We ran DFT-LDA on Ga3BNAs3 (Cm) and found that its formation enthalpy is -0.1 eV atom⁻¹.
We ran MACE-MPA-0 (machine-learned potential) on rhombohedral YAl2CNO (R-3m, rhombohedral) and found that its formation enthalpy is -1.6 eV atom⁻¹.
We ran DFT-LDA on rhombohedral Ca2IrNi (R3m, rhombohedral) (remark: doubtful: it includes the strain energy of another functional's geometry) and found that its formation enthalpy is -0.2 eV atom⁻¹.
When K2TiTaO6 (Fm-3m) is calculated with DFT-LDA, the formation enthalpy is -2.8 eV atom⁻¹.
We ran DFT-LDA on PtZnAgSb (F-43m) (remark: doubtful: it includes the strain energy of another functional's geometry) and found that its formation enthalpy is 0.1 eV atom⁻¹.
When trigonal HfZrTiS6 (P3m1, trigonal) is calculated with vdW-DF-cx (remark: doubtful: it includes the strain energy of another functional's geometry), the formation enthalpy is -1.6 eV atom⁻¹.
When Ca3Pb6BiSb2 (C2/m) is calculated with TM (remark: doubtful: it includes the strain energy of another functional's geometry), the formation enthalpy is -0.4 eV atom⁻¹.
We ran DFT-LDA on LiBa2AgP2 (P-6m2) and found that its formation enthalpy is -0.9 eV atom⁻¹.
We ran SOGGA on tetragonal Fe5S4 (I4/m, tetragonal) and found that its formation enthalpy is -0.5 eV atom⁻¹.
We ran DFT (PBEsol) on orthorhombic TiTaSi2 (Pmc21, orthorhombic) and found that its formation enthalpy is -0.7 eV atom⁻¹.
When cubic LaInF6 (Fm-3m, cubic) is calculated with WC, the formation enthalpy is -3.3 eV atom⁻¹.
When W2RuIr (I4/mmm) is calculated with r2SCAN+SOC, the formation enthalpy is -0.1 eV atom⁻¹.
When rhombohedral Au2SnSb (R-3m, rhombohedral) is calculated with BEEF-vdW, the formation enthalpy is -0.1 eV atom⁻¹.
When rhombohedral ordered Ba0.5Sr0.5S0.5Te0.5 (R3m, rhombohedral) is calculated with rSCAN, the formation enthalpy is -2.2 eV atom⁻¹.
When BaMg4Ge2Si (P4/mmm) is calculated with SG4 (remark: doubtful: it includes the strain energy of another functional's geometry), the formation enthalpy is -0.4 eV atom⁻¹.
We ran optB88-vdW on Ga2H2IBr3 (P3m1) and found that its formation enthalpy is -0.3 eV atom⁻¹.
We ran GAM on Hf2Ta2CN3 (Cmmm) and found that its formation enthalpy is -0.5 eV atom⁻¹.
We ran rSCAN on D019 YAl3 (remark: doubtful: it includes the strain energy of another functional's geometry) and found that its formation enthalpy is -0.5 eV atom⁻¹. As measured, it has a formation enthalpy of -186 kJ/mol, or -0.481 eV per atom (give or take 0.019, at 298 K, by high-temperature Calvet calorimetry).
We ran DFT-LDA on rhombohedral MgPb3Se3Te (R3m, rhombohedral) and found that its formation enthalpy is -0.5 eV atom⁻¹.
We ran PET-OMat-S (machine-learned potential) on orthorhombic BaAlGaSe4 (Ama2, orthorhombic) and found that its formation enthalpy is -1.2 eV atom⁻¹.
We ran r2SCAN+rVV10 on tetragonal LaSc2Ni (P4/mmm, tetragonal) and found that its formation enthalpy is -0.2 eV atom⁻¹.
We ran PET-MAD-S 1.6 (machine-learned potential) on wurtzite AlSb and found that its formation enthalpy is -0.3 eV atom⁻¹. Experiment gives AlSb (zincblende, F-43m) a formation enthalpy of -50.2 kJ/mol (300 K).
When tetragonal MgLa2Y (P4mm, tetragonal) is calculated with TPSS (remark: doubtful: it includes the strain energy of another functional's geometry), the formation enthalpy is 0.0 eV atom⁻¹.
We ran MACE-MPA-0 (machine-learned potential) on rhombohedral Al3BAs4 (R3m, rhombohedral) and found that its formation enthalpy is -0.2 eV atom⁻¹.